DFT results

When germanium-site antimony in tetragonal MoGeSi in I4mm, No. 107 (1-in-9 replacement) is calculated with GGA-PBEsol, the density of electronic states g(E) within roughly 0.4 eV on either side of the Fermi level is 0.202 states/eV per atom.

We ran GGA-PBE on a neutral aluminum-on-nickel antisite in β′-TiNi2Al (32 atoms/cell) and found that its density of electronic states g(E) within roughly 0.4 eV on either side of the Fermi level is 0.740 states/eV per atom.

We ran HSE06@PBE on a neutral germanium-on-silicon antisite (site 2 of 2) in orthorhombic ordered Ge0.25Si0.75O2 in Immm, No. 71 (48 atoms/cell) and found that its calculated largest energy gap near the Fermi level is 5.864 eV and its calculated energy of the lowest unoccupied state relative to the highest occupied state is 5.864 eV.

When tetragonal Hg2MgSeTe2 in I-4m2, No. 119 is calculated with GGA-PBE, the cell volume per atom is 33.9 Å³/atom.

We ran GGA-PBEsol on the CaO(001) surface (7.2 Å thick film) and found that its avg. NN distance rNN is 2.349 Å, its film thickness measured between the outermost atomic centers is 4.712 Å and its separation of the closest pair of atoms is 2.341 Å.

When the tetragonal InBi(100) surface in P4/nmm, No. 129 (4.9 Å thick film) is calculated with GGA-PBEsol (remark: doubtful), the density of electronic states g(E) within roughly 0.2 eV on either side of the Fermi level is 0.224 states/eV per atom.

We ran r²SCAN on tetragonal CaPtSi3 in I4mm, No. 107 and found that its cell parameter a is 4.225 Å and its lattice constant c is 9.853 Å. Measurements on CaPtSi3 (I4mm) find a = 4.218 Å (298 K, powder X-ray diffraction).

When a neutral tin-on-selenium antisite (next to 3 Sn) in trigonal ordered Sn0.5Ge0.5Se2 in P-3m1, No. 164 (relative to the pure elements, supercell of 24 atoms) is calculated with LDA (remark: doubtful: it includes the strain energy of another functional's geometry), the ΔEf is 0.00 eV.

We ran r²SCAN on a (100) film of AlCu (about 9 Å thick, with Ti for the outermost Al) and found that its WF is 3.67 eV.

When zinc-site gallium in B2 MnZn (1-in-16 replacement) is calculated with GGA-PBE, the density of electronic states g(E) within roughly 0.4 eV on either side of the Fermi level is 0.652 states/eV per atom, the cell spin magnetic moment is 0.000 Bohr magnetons and the largest on-site spin moment is 3.268 Bohr magnetons.

We ran GGA-PBEsol on monoclinic ordered In0.5GaAl0.5O3 in Cm, No. 8 and found that its calculated band gap is 2.29 eV.

When In3Ga2P3As2 in R3m is calculated with GGA-PBEsol, the cell parameter a is 4.093 Å, the lattice constant c is 50.28 Å, the mass density is 4.963 g/cm³, the avg. NN distance rNN is 2.455 Å and the separation of the closest pair of atoms is 2.351 Å.

We ran AM05 on the neutral germanium vacancy (site 3 of 15) in trigonal ordered Sn0.0625Ge0.9375 in P3m1, No. 156 (Sn-rich limit, 48-atom supercell) (remark: doubtful: it includes the strain energy of another functional's geometry) and found that its ΔEf is 2.15 eV.

We ran r²SCAN on rhombohedral ordered PbS0.5Se0.5 in R-3m, No. 166 and found that its calculated largest energy gap near the Fermi level is 0.741 eV and its calculated energy of the lowest unoccupied state relative to the highest occupied state is 0.741 eV. Experimentally, PbS0.5Se0.5 (alloy, Fm-3m) has a band gap of 0.33 eV (300 K).

We ran GGA-PBEsol on the (110) surface of AlN in F-43m (6.2 Å film) and found that its E_vac − E_CBM is 3.39 eV. Experimentally, AlN (wurtzite, P63mc) has an electron affinity of 1.9 eV (298 K).

We ran PBE+D3 on tellurium-site arsenic (site 5 of 6) in triclinic Hg2ZnTe3 in P1, No. 1 (1-in-12 replacement) (remark: doubtful: it includes the strain energy of another functional's geometry) and found that its substitutional energy is 0.86 eV.

When a freestanding sheet of stibnite (Sb2S3) (3 layers thick) is calculated with r2SCAN+rVV10, the E_vac − E_CBM is 4.12 eV.

We ran PET-OMAD-S (machine-learned potential) on the tetragonal LiAlO2(001) surface in P4_12_12, No. 92 (6.3 Å thick film) and found that its specific surface energy is 1.66 J m⁻².

When the orthorhombic ordered TiGa0.5Al0.5(110) surface in Pmmm, No. 47 (9.3 Å thick film) is calculated with GGA-PBE, the avg. NN distance rNN is 2.778 Å, the film thickness measured between the outermost atomic centers is 7.169 Å and the separation of the closest pair of atoms is 2.758 Å.

We ran GGA-PBE on the B8 MgTe(10-10) surface (7.2 Å thick film) and found that its calculated Eg^dir is 1.936 eV. Experimentally, bulk MgTe (F-43m) has a band gap of 3.5 eV (quoted in the Experimental column of Table 1).

When a freestanding sheet of monoclinic WReS3Te in P2_1/m, No. 11 (1 layer thick) is calculated with LDA, the density of electronic states g(E) within roughly 0.2 eV on either side of the Fermi level is 0.443 states/eV per atom.

We ran GGA-PBE on beryllium-site boron in rhombohedral BeGeAs2 in R3m, No. 160 (1-in-7 replacement) and found that its cell parameter a is 3.850 Å, its lattice constant c is 18.91 Å, its average distance from the dopant site to its 4 nearest neighbors is 2.161 Å and its volume change per atom is -0.871 %.

When a neutral P-on-Al antisite in GaAlP2 in P3m1 (36-atom cell, from the pure elements) is calculated with r²SCAN (remark: doubtful: it includes the strain energy of another functional's geometry), the ΔEf is 3.46 eV.

When the rock-salt CaSe(110) surface (10.5 Å thick film) is calculated with revTPSS, the calculated Eg^dir is 1.854 eV. Experimentally, bulk CaSe (Fm-3m) has a smallest direct gap of 4.9 eV.